Calculations on CsCl-type RhIn (Pm-3m) (-3% biaxial strain in the (001) plane) with r²SCAN+rVV10 (remark: doubtful) yield an energy difference ΔE with respect to the unstrained lattice of -0.593 meV atom⁻¹.

Calculations on ZnPt₂LaSi₂ (P3̄m1, #164) with MACE-MPA-0 (machine-learned potential) yield a wavenumber of the lowest-lying optical phonon at the Brillouin zone centre (negative if imaginary) of 60.99 1/cm.

With PBEsol, we obtain for BeAg2GeTe3Se (P1) (on the lattice of BeAg2SnTe3Se) a wavenumber of the lowest-lying optical phonon at the Brillouin zone centre (negative if imaginary) of 35.63 1/cm.

Calculations on BeSr₂N₂ (I4/mmm, #139) with revTPSS yield a calculated band gap of 0.83 eV.

Calculations on Mn₃Ge₄S₃Se₄ (R3m, #160) with HSE06 (remark: not the ground state) yield a net spin moment of 1.07 μB/atom.

Calculations on scheelite-type VLuO₄ (+1.2% biaxial strain parallel to (110)) with r²SCAN-L yield an energy difference ΔE with respect to the unstrained lattice of 2.130 meV atom⁻¹ and an avg. in-plane stress (+ = tension) of 2.857 GPa.

Calculations on RbCsH₂Te₂ (Pm, #6) (at the lattice parameters of CsRbH₂Se₂) with HSE06 yield a calculated band gap of 3.13 eV.

With PET-OMAD-S (machine-learned potential), we obtain for Ga2Al3P4As (Imm2) (at 8 GPa) a V/N of 19.1 Å³ per atom.

Calculations on Ga₄PAsSb₂ (Pmm2, #25) with PBEsol yield a wavenumber of the lowest-lying optical phonon at the Brillouin zone centre (negative if imaginary) of 45.58 1/cm, a κl,avg (300 K) of 14.76 W/(m K) and a mean phonon thermal conductivity κph at room temperature, excluding phonon-isotope scattering of 15.01 W/(m K).

With HSE06, we obtain for AlGa₄ScSb₆ (P3m1, #156) a calculated Eg (direct) of 1.038 eV.

When HfPbO3 (Pbam) is measured, the volume is 14.10 Å³/atom (100 K, diffraction). Calculations on HfPbO₃ (Cm, #8) with SevenNet-0 (machine-learned potential) yield a V/N of 14.5 Å³ per atom.

Calculations on In3Ga5Sb8 (P3m1) with LDA (remark: doubtful: it includes the strain energy of another functional's geometry) yield an E_form of -0.07 eV per atom.

With optPBE-vdW, we obtain for ZrTiTa4Mo6 (C2/m) a V/N of 17.1 Å³ per atom.

Calculations on Mg3CdCu2 (P4/mmm) with r²SCAN yield a phonon-limited in-plane resistivity ρab at room temperature of 4.704 μΩ-cm, a c-axis electron-phonon resistivity at room temperature of 5.001 μΩ-cm, a dimensionless electron–phonon coupling λel-ph of 0.286 and an electron mean free path (EMFP) at room temperature of 20.66 nm.

With LDA, we obtain for SnPb₂MgS₄ (P2/m, #10) a V/N of 22.4 Å³ per atom.

Calculations on B₄N₂PAs (R3m, #160) (uniaxial ε_[112̄0] = +2.4%, ε⊥ = 0) with PBEsol (remark: without LO-TO splitting) yield a highest Γ-point phonon frequency of 1063 1/cm.

With PBEsol, we obtain for CdAg₂SiSe₃Te (Cm, #8) (-3% biaxial strain parallel to (100)) a wavenumber of the lowest-lying optical phonon at the Brillouin zone centre (negative if imaginary) of 11.83 1/cm.

Calculations on beta-Sn (I41/amd) (+1% uniaxial strain along [001], other dimensions held) with HSE06 yield a wavenumber of the lowest-lying optical phonon at the Brillouin zone centre (negative if imaginary) of 48.06 1/cm.

With PET-OMat-S (machine-learned potential), we obtain for In₂CuCa (Cmcm, #63) (P = 1 GPa) a wavenumber of the lowest-lying optical phonon at the Brillouin zone centre (negative if imaginary) of 66.20 1/cm.

With PBEsol, we obtain for InPdCuY (F4̄3m, #216) a calculated band gap of 0.00 eV.

With PET-OMAD-S+D3(BJ) (machine-learned potential), we obtain for SnIn₂S (I4̄2d, #122) an E_form of -0.19 eV per atom.

Calculations on tetragonal CdAg₂I₄ (I4̄2m, #121) with HSE06 yield a calculated Eg (direct) of 2.966 eV.

Calculations on Ni₂TiSi₂ (I4/mmm, #139) with r²SCAN yield a N(E) within ~0.2 eV of EF of 0.731 states/eV per atom.

With HSE06, we obtain for ZnRhIrV (Imm2, #44) a calculated band gap of 0.00 eV.